MnFe5Ga4 in P4/mmm, no. 123 (+2.25% shear strain between [100] and [001]) was studied in OFR2, where its magnetization M equals 0.5 Bohr magnetons per atom.
Within r2SCAN+rVV10, BaFeS2O8 in P-3m1 (-0.75% uniaxial strain along [0001]) is found to have a magnetization M of 0.3 Bohr magnetons per atom.
Within BEEF-vdW, Fe2Pt7 in P-31m, no. 162 (+1.5% uniaxial strain along [0001], other dimensions held) is found to have a magnetization M of 1.0 Bohr magnetons per atom.
Within BEEF-vdW, rutile VO2 in P42/mnm, no. 136 is found to have a magnetization M of 0.3 Bohr magnetons per atom.
Within PBEsol, Co2RuNiCu3 in Fmm2, no. 42 (I4mm order with 40% unlike pairs) is found to have a magnetization M of 0.3 Bohr magnetons per atom.
UCo2Ge2 in I4/mmm, no. 139 (+2.4% biaxial strain in the (001) plane, other dimensions held) was studied in LDA (remark: doubtful: the run may have ended in a false, metastable or unconverged electronic or spin state), where its magnetization M equals 0.2 Bohr magnetons per atom.
FeCo4Cu8 in C2/m, no. 12 (at 8 GPa) was studied in HSE06, where its magnetization M equals 0.9 Bohr magnetons per atom.
Within PBEsol, Co2Mg3 in P-3m1, no. 164 (remark: doubtful) is found to have a magnetization M of 0.4 Bohr magnetons per atom.
Within PBEsol+SOC, CoPt in P4/mmm (on the lattice of RuPt) is found to have a magnetization M of 1.1 Bohr magnetons per atom. Experiment gives unstrained CoPt (P4/mmm) a net moment of 1.2 μB/atom.
Within r2SCAN, Hf2FeN in R-3m, no. 166 is found to have a magnetization M of 0.3 Bohr magnetons per atom.
Co3Pt5 in Cmmm, no. 65 (spins ferromagnetic) was studied in LDA, where its magnetization M equals 0.9 Bohr magnetons per atom.
A 2D slab of PuI3 was studied in LDA+U+SOC, where its magnetization M equals 1.1 Bohr magnetons per atom.